DFT results

Q: What does r2SCAN give for SrV2Si2O8 (space group P-3)?
A: The maximum site-projected spin moment is 1.830 Bohr magnetons.

Q: What does PBE+U give for Gd2EuPd9As6 (space group C2/m, monoclinic)?
A: The maximum site-projected spin moment is 6.910 Bohr magnetons.

Task: estimate the PBE+U result for RbFe4SbO7 (space group P63mc).
Answer: maximum site-projected spin moment 3.740 Bohr magnetons

Q: What does r2SCAN give for BaSrNi3F10 (space group C2/m, monoclinic)?
A: The maximum site-projected spin moment is 1.760 Bohr magnetons.

Q: What does AM05 give for calcite-type VBO3 (space group R-3c) (spins alternating (0001) planes)?
A: The maximum site-projected spin moment is 1.799 Bohr magnetons.

Q: What does PBE give for a 2D form of BiVBr6 (+2% uniaxial strain along a shortest lattice vector)?
A: The maximum site-projected spin moment is 1.928 Bohr magnetons, the energy relative to the unstrained structure is 0.813 meV per atom and the uniaxial stress (tension positive) is 0.254 N/m.

Task: estimate the PBEsol result for Hf2TiVO8 (space group C2/m) (-2.4% biaxial strain in the (001) plane, other dimensions held).
Answer: maximum site-projected spin moment 0.932 Bohr magnetons, energy relative to the unstrained structure 23.04 meV per atom and average in-plane stress (tensile positive) -13.30 GPa

Task: estimate the PBE+U result for ordered Mg0.25Zn0.75Fe2O4 (space group P-4m2, tetragonal).
Answer: maximum site-projected spin moment 4.290 Bohr magnetons

Q: What does r2SCAN give for LiTi2Mn6O13 (space group R-3)?
A: The maximum site-projected spin moment is 3.930 Bohr magnetons.

Q: What does PBE give for B2 HfCo (space group Pm-3m, cubic)?
A: The maximum site-projected spin moment is 0.923 Bohr magnetons.

Task: estimate the RPBE result for CuCrO2 (cuprous chromite) (space group C2/m, monoclinic).
Answer: maximum site-projected spin moment 2.766 Bohr magnetons
Experimentally, CuCrO2 (R-3m) has an ordered moment of 2.8 μB (for Cr, give or take 0.2, the largest moment of an elliptical helix, at 5 K, by neutron diffraction, on a single crystal).

Task: estimate the r2SCAN result for La2MnPtO6 (space group P21/c, monoclinic).
Answer: maximum site-projected spin moment 4.370 Bohr magnetons

Task: estimate the PBEsol+U result for NiCrO4 (nickel chromate) (space group Cmcm, orthorhombic).
Answer: maximum site-projected spin moment 1.537 Bohr magnetons

Task: estimate the PBE+U result for K2YV5O15 (space group Cmmm, orthorhombic).
Answer: maximum site-projected spin moment 0.000 Bohr magnetons

Task: estimate the r2SCAN result for Na3MnNi2O6 (space group C2/m, monoclinic).
Answer: maximum site-projected spin moment 2.920 Bohr magnetons

Task: estimate the r2SCAN result for perovskite scandium chromite.
Answer: maximum site-projected spin moment 2.850 Bohr magnetons
In the lab, it shows an ordered moment of 2.7 μB (for Cr, at 1.5 K, by neutron diffraction, on a powder).

Task: estimate the PBE result for KCrS2 (potassium chromium disulfide) (space group R-3m, rhombohedral) (spins alternating (0001) planes).
Answer: maximum site-projected spin moment 2.952 Bohr magnetons and total energy with respect to the ferromagnetically initialized calculation 0.01 meV per Cr atom
Experiment gives KCrS2 (R-3m) an ordered moment of 3.04 μB (for Cr, powder neutron diffraction).

Q: What does PBE+U give for Gd4NSe3Cl3 (space group P63mc, hexagonal)?
A: The maximum site-projected spin moment is 6.870 Bohr magnetons.

Task: estimate the LDA result for ordered NiPS1.5Se1.5 (space group R3, rhombohedral).
Answer: maximum site-projected spin moment 0.860 Bohr magnetons

Task: estimate the PBE result for KSr2Ni8Sn3 (space group Pnnm).
Answer: maximum site-projected spin moment 0.000 Bohr magnetons

Task: estimate the HSE06 result for NaCrSe2 (space group C2/m, monoclinic) (at 3 GPa) (remark: not the ground state).
Answer: maximum site-projected spin moment 3.139 Bohr magnetons
Measurements on NaCrSe2 (R-3m) at ambient pressure find an ordered moment of 2.36 μB (for Cr, powder neutron diffraction).

Q: What does LDA+U give for CuF2 (cupric fluoride) (space group Pbca, orthorhombic) (+1% uniaxial strain along [100])?
A: The maximum site-projected spin moment is 0.775 Bohr magnetons, the energy relative to the unstrained structure is 0.286 meV per atom and the uniaxial tensile stress (negative in compression) is 0.950 GPa.
As measured, CuF2 (P21/c) has an ordered moment of 0.75 μB (for Cu, at 1.9 K, by neutron diffraction, on a powder).

Task: estimate the PBE0 result for inverse Heusler Mn2CoAl (remark: doubtful).
Answer: maximum site-projected spin moment 3.718 Bohr magnetons

Task: estimate the PBE result for magnetite (Fe3O4) (space group Fd-3m) (+2.4% biaxial strain in the (001) plane) (remark: not the ground state).
Answer: maximum site-projected spin moment 3.876 Bohr magnetons, energy relative to the unstrained structure 5.481 meV per atom and average in-plane stress (tensile positive) 3.744 GPa
In experiments on unstrained Fe3O4 (Fd-3m), the ordered moment is 3.82 μB (for Fe, A site, polarized neutron diffraction).